Computed values

- C10H10Br2CdN6O2 in P-1, triclinic, on the lattice of C10H10Cl2CdN6O2: rVV10 (remark: doubtful) directionally averaged hole effective mass (harmonic mean) 1.600 m_e
- N2 Nb1 Ti1 in P4/mmm, tetragonal: mBEEF mean density of states in a window of roughly ±0.2 eV centred on EF 0.455 states/eV per atom, avg. Fermi velocity vF 8.043 10⁵ m/s
- TaRu5Al4 in P4/mmm: PET-OMAD-S (machine-learned potential) mean atomic volume 13.7 Å3/atom
- Sn4SSe3 in C2/m, -2.4% uniaxial strain along [001], other dimensions held: r2SCAN theoretical energy gap 0.00 eV [measured: unstrained Sn4SSe3 (alloy, Pnma): band gap = 0.94 eV (300 K)]